- GaAlO3 (space group R3c), (11-20) slab, 4.9 Å thick layer: HSE06@PBE calculated Eg 3.8 eV; vs experimental value: GaAlO3 (alloy, R-3c): band gap 6.45 eV (film, XPS energy-loss onset)
- GeSi5 (space group Imm2), (010) slab, film thickness: 11.6 Å, termination: H: HSEsol calculated Eg 1.5 eV
- AgCo3 (space group I4/mmm): r2SCAN calculated Eg 0.0 eV
- PtS2 (space group P-3m1), two-dimensional (2D) nanosheet, N = 3 layers: HSE06 calculated Eg 1.1 eV; vs experimental value: PtS2 (1T layered, P-3m1): band gap 1.03 eV (few layers, film, 3.8 nm, 77 K, STS)
- rock-salt SrTe (space group Fm-3m): PW91 calculated Eg 1.8 eV; vs experimental value: smallest direct gap 3.6 eV (optical spectroscopy)
- CaGeSi (space group R3m), (11-20) slab, 7.8 Å thick layer: r2SCAN calculated Eg 0.0 eV
- Zr2Y2O7 (space group Fd-3m): LAK calculated Eg 3.5 eV
- HgK2O2 (space group I4/mmm), (100) slab, 3.9 Å thick layer: HSE06@PBE calculated Eg 3.2 eV
- PbSnMgBr6 (space group P312): PBE0 calculated Eg 3.3 eV
- NbP2 (space group C2/m), (100) slab, 3.9 Å thick layer: HSE06 calculated Eg 0.0 eV
- YTaO4 (space group P21/c): HSE06@PBE calculated Eg 4.6 eV; vs experimental value: YTaO4 (phase not stated): optical gap 5.0 eV (luminescence excitation spectrum)
- AlGa2Sb3 (space group Imm2), (100) slab, 8.8 Å thick layer: PBE calculated Eg 0.7 eV